PtAg₈(001) in I4/mmm (film 6.0 angstroms in thickness) was studied in EAM (force field), where its surface energy equals 1.06 J/m2.
Within r2SCAN, zirconium on the aluminum site in θ-Al₂Cu in I4/mcm (x_Zr = 3.12%) (remark: doubtful: the result may have an error that comes from the set-up or the analysis) is found to have a mean distance from the doped site to its 15 nearest neighbours of 3.044 Å.
Within HSE06, tetragonal silver gallium sulfide is found to have a theoretical widest gap near the Fermi level of 2.274 eV and a theoretical gap between filled and empty levels of 2.274 eV. As measured, AgGaS2 (I-42d) has a band gap of 2.64 eV (300 K, direct, absorption).
Within PBEsol, lacunar spinel V₄GaS₈(001) in F4̄3m (film 4.8 angstroms in thickness) (remark: doubtful: the gap is so narrow that the bands may be crossed or inverted) is found to have a theoretical band gap of 0.02 eV. In the lab, bulk V4GaS8 (cubic lacunar spinel, F-43m) shows a band gap of 0.26 eV (single crystal, 300 K, infrared reflectivity).
Within r²SCAN+SOC, Co3Si in P63/mmc is found to have a density of states within about 0.4 eV of the Fermi level of 1.070 states/eV per atom.
Within r2SCAN, tin on the tantalum site in TaFeRhZn in F4̄3m (substitution level 1/8) is found to have a lattice constant a of 6.030 Å, a mean distance from the doped site to its 8 nearest neighbours of 2.627 Å and a change in volume per atom of 0.494 %.
Within PBEsol, ZrCu₂Sn(101̄0) in P6₃/mmc (film 3.7 angstroms in thickness) is found to have a density of states within about 0.2 eV of the Fermi level of 0.444 states/eV per atom.
nickel germanide(001) in P4/nmm (film 19.2 angstroms in thickness) was studied in r²SCAN+rVV10, where its surface energy equals 1.64 J/m2.
The (110) surface of ScZr4Cu in P4/mmm (4.5 Å film) was studied in r2SCAN, where its surface energy equals 1.45 J/m2.
gallium antimonide(112̄0) in R3̄m (film 8.7 angstroms in thickness) was studied in LDA (remark: doubtful: it includes the strain energy of another functional's geometry), where its surface energy equals 0.69 J/m2.
Within r²SCAN+D3(BJ)-ATM, silicon on the bismuth site (next to 3 Bi) in sulphotsumoite (Bi₃Te₂S) (substitution level 1/18) (remark: doubtful: the moment doesn't fit the electron count, so bands are partly filled on this k-mesh) is found to have a net spin moment of the cell of 0.556 μB and a largest spin moment on one atom of 0.098 μB.
BaRh₂Sb(101̄0) in R3̄m (film 6.5 angstroms in thickness) was studied in EV93, where its theoretical band gap equals 0.00 eV.
In₂Ga₂BAs₅ in R3m was studied in PBEsol (remark: without LO-TO splitting), where its top optical phonon equals 605 cm-1.
Within r2SCAN, silicon on the indium site in LaIn₂Sn in P4/mmm (substitution level 1/16) is found to have a lattice constant a of 4.699 Å, a lattice constant c of 4.897 Å, a mean distance from the doped site to its 12 nearest neighbours of 3.316 Å and a change in volume per atom of -1.054 %.
UMoC₂(001) in Pnma (film 5.5 angstroms in thickness) was studied in LDA+SOC (remark: doubtful: it includes the strain energy of another functional's geometry), where its surface energy equals 3.44 J/m2.
Within r²SCAN+SOC, the neutral hafnium vacancy (site 4 of 5) in Hf₁₂Al₃Sn in P4/mmm (supercell of 32 atoms) is found to have a density of states within about 0.4 eV of the Fermi level of 0.857 states/eV per atom.
ordered Ba₀.₂₅Ca₀.₇₅Se(110) in P4/mmm (film 15.3 angstroms in thickness) was studied in EV93, where its ionization energy equals 4.05 eV.
AuN₂Se in P1̄ was studied in HSE06+D3(BJ), where its hole mass (harmonic mean over directions) equals 1.748 m_e.
A two-dimensional crystal of MgAl₂Se₄ in R3̄m (1 ML) was studied in HLE17, where its ionization energy equals 6.38 eV.
The (110) surface of Cs2LuAgF6 in Fm-3m (9.7 Å film) was studied in PBEsol, where its electron affinity equals 3.38 eV.
lanthanum scandate(001) in P2₁/m (film 6.4 angstroms in thickness) was studied in r2SCAN, where its surface energy equals 0.68 J/m2.
Within HSE06, Zr substituting for W in WO3 in P-421m (1 in 8) (remark: doubtful: the run may have ended in a false, metastable or unconverged electronic or spin state) is found to have a theoretical widest gap near the Fermi level of 2.790 eV and a theoretical gap between filled and empty levels of 0.000 eV. Experiment gives undoped WO3 (monoclinic) a band gap of 2.6 eV (approximate value).
A neutral Se-on-Ge antisite in Cu2HgGeSe2Te2 in Fmm2 (32-atom cell) was studied in r2SCAN, where its mean outward shift of the defect site's first shell of neighbours equals 0.219 Å and its largest shift of a host atom equals 0.342 Å.
Cadmium on the gallium site in AgGaP₂Se₆ in P3̄1c (substitution level 1/4) was studied in rev-vdW-DF2, where its substitution energy equals 0.33 eV.
Within TM, tantalum on the rhodium site in NbRh₃ in Pm3̄m (x_Ta = 16.7%) is found to have a density of states within about 0.4 eV of the Fermi level of 0.656 states/eV per atom.
Within MACE-MPA-0 (machine-learned potential), Sc₅IrZn₄ in P4/mmm is found to have a volume of 18.2 Å³/atom.
Within LDA, a neutral zinc antisite on the magnesium site (site 1 of 3) in ordered Mg₀.₈₇₅Zn₀.₁₂₅ in P6̄m2 (supercell of 48 atoms) (remark: doubtful) is found to have a density of states within about 0.4 eV of the Fermi level of 0.330 states/eV per atom.
Within r2SCAN, Sc₄PN₃ in Pm3̄m (remark: doubtful: the cell and its end members may not have kept one structure) is found to have an energy of mixing from ScN and ScP in the Fm-3m structure of 371.0 meV/atom.
Within HSE06, Ti₂NbGe₆(001) in C222 (film 6.7 angstroms in thickness) (remark: doubtful: it includes the strain energy of another functional's geometry) is found to have a surface energy of 1.82 J/m2.
The (110) surface of TiTaWAl in P4mm (11.5 Å film) was studied in HSE06, where its theoretical band gap equals 0.00 eV.
Within r2SCAN, silver on the platinum site in YPt₂Cu in P4/mmm (substitution level 1/16) (remark: doubtful) is found to have a substitution energy of 1.84 eV.
Gallium on the tin site in Y₄CSn₂ in I4/mmm (substitution level 1/10) was studied in PBEsol, where its theoretical gap between filled and empty levels equals 0.000 eV.